DFT results

orthorhombic Ir4AgCu in Amm2 was studied in DFT-PBEsol, where its θ_D^el equals 315.9 K.

L12 Fe3Al in Pm-3m was studied in MACE-MPA-0 (machine-learned potential), where its bulk modulus B_0 equals 166 GPa. When Fe3Al (Fm-3m) is measured, the bulk modulus is 147 GPa (sound velocities).